When Cr6Cu2CN (Fm-3m) (+2.4% biaxial strain in the (111) plane) is calculated with PBEsol, the average DOS within approximately ±0.2 eV of the Fermi level is 1.338 states/eV per atom, the strain energy is 11.60 meV atom⁻¹ and the half-trace of the in-plane stress tensor (compression negative) is 7.341 GPa.
When Al2 Mg1 Mn2 Nd5 (Cmcm, no. 63) is calculated with PBE, the volume is 26 Å3/atom.
We ran PBE on an ultrathin sheet of Pb2 S1 Se1 (-1% in-plane uniaxial strain perpendicular to the shortest lattice vector) (remark: doubtful) and found that its electron affinity is 3.0 eV.
We ran GFN1-xTB (tight binding) on rock-salt GaN (Fm-3m) and found that its longitudinal wave velocity of the polycrystalline aggregate is 5.611 km/s, its transverse sound velocity v_t of the polycrystalline aggregate is 3.208 km/s and its Debye temperature derived from elastic moduli is 476.6 K. In experiments on GaN (P63mc), the longitudinal speed of sound is 7.799 km/s (single crystal, average of measured single-crystal elastic constants) and the transverse speed of sound is 4.44 km/s (from the single-crystal elastic constants). In experiments on GaN (wurtzite, P63mc), the Debye temperature is 600 K.
We ran PBE+D3(BJ) on S1 Te1 W1 (R3m, no. 160) (pressurized to 1 GPa) (remark: without LO-TO splitting) and found that its maximum zone-center phonon frequency (no LO-TO splitting) is 395 cm⁻¹.
We ran GLLB-SC on Ga1 P1 (R-3m, no. 166) (pressurized to 12 GPa) and found that its computed E_g (direct) is 1.751 eV. Experimentally, Ga1 P1 (F-43m) at ambient pressure has a smallest direct gap of 2.88 eV (0 K, optical absorption).
We ran r2SCAN on cubic perovskite KNiF3 (remark: doubtful; without LO-TO splitting) and found that its maximum zone-center phonon frequency (no LO-TO splitting) is 472 cm⁻¹. As measured, KNiF3 (Pm-3m) has a highest zone-centre phonon of 446 cm⁻¹ (cubic perovskite, infrared-active stretching mode, infrared spectroscopy).
We ran SevenNet-0 (machine-learned potential) on Lu3 S4 Sc1 (Pm-3m, no. 221) and found that its lowest zone-center optical phonon frequency (negative if imaginary) is 70.38 cm⁻¹.
We ran PBE0@PBE on Mo1 O6 W1 (P21, no. 4) (ε_biax = +2.4% in the (001) plane, all other strains zero) and found that its computed bandgap is 3.4 eV.
We ran PBE on Te1 Tl1 (I4/mcm, no. 140) (under biaxial strain of +2% in the (100) plane) and found that its half-trace of the in-plane stress tensor (compression negative) is 0.862 GPa.
We ran PBE on HfTiSiGe (Pmm2) and found that its average DOS within approximately ±0.2 eV of the Fermi level is 0.465 states/eV per atom.
We ran GFN1-xTB (tight binding) on Ge9Si (I-4m2) (+3.38% shear strain between [001] and [110]) and found that its strain energy is 3.499 meV atom⁻¹ and its τ_shear is 1.364 GPa.
We ran PET-OMAD-S (machine-learned potential) on Mg1 W1 (Cmmm, no. 65) (under biaxial strain of +1.5% in the (001) plane) and found that its lowest zone-center optical phonon frequency (negative if imaginary) is 99.66 cm⁻¹.
We ran rigid-ion Morse (force field) on O4 Si1 Ti1 (P2, no. 3) and found that its volume is 16 Å3/atom.
We ran PBEsol on Cr1 O4 Sr1 (I41/amd, no. 141) and found that its crystallographic density D_x is 3.685 g/cc, its mean distance to the closest neighbouring atom is 1.794 angstrom, its cell length a is 7.525 angstrom, its unit-cell edge length c is 6.481 angstrom and its mean distance d_avg of the 8 nearest atoms from the Sr site is 2.563 angstrom. Experiment gives Cr1 O4 Sr1 (monoclinic, P21/c) a density of 3.895 g/cm³ (288 K).
When GaAlSb2 (P3m1) is calculated with r2SCAN, the computed bandgap is 0.5 eV.
When YVO3 (Imma) is calculated with WC, the computed bandgap is 0.0 eV. Experiment gives YVO3 (orthorhombic distorted perovskite, Pnma) a band gap of 1.6 eV (single crystal, spectroscopic ellipsometry).
We ran PBEsol on HfN (P63/mmc) (+3.6% uniaxial strain along [0001]) (remark: doubtful) and found that its Fermi-surface average of v_F is 5.164 10⁵ m/s.
We ran r²SCAN+rVV10 on In1 Te1 (P-6m2, no. 187) and found that its volume is 36 Å3/atom. When In1 Te1 (Fm-3m) is measured, the volume is 29.22 Å³/atom (diffraction).
We ran EAM (force field) on WMo2 (P-3m1) (+3% uniaxial strain along [0001], other dimensions held) and found that its strain energy is 19.35 meV atom⁻¹ and its σ_uniaxial (tensile > 0) is 12.67 GPa.
When Al1 Cu2 Ga1 Te4 (I-4, no. 82) is calculated with PET-OMat-S (machine-learned potential), the elastic stiffness c44 is 30.68 GPa.
We ran PBEsol on S2 Sn1 (I4/m, no. 87) (-0.75% axial strain in the [001] direction) and found that its electron effective mass m* is 0.16 m₀.
When Hf1 Si4 Ta3 (Pmm2, no. 25) is calculated with LDA, the volume is 16 Å3/atom.
We ran PBEsol on F6 Mg1 Rb2 Zn1 (P4/mmm, no. 123) and found that its cell length a is 4.082 angstrom, its unit-cell edge length c is 8.165 angstrom, its crystallographic density D_x is 4.572 g/cc, its mean distance to the closest neighbouring atom is 2.203 angstrom, its shortest Rb–neighbor distance in the first coordination shell is 2.883 angstrom and its maximum first-shell Rb–neighbour separation r_max is 2.890 angstrom.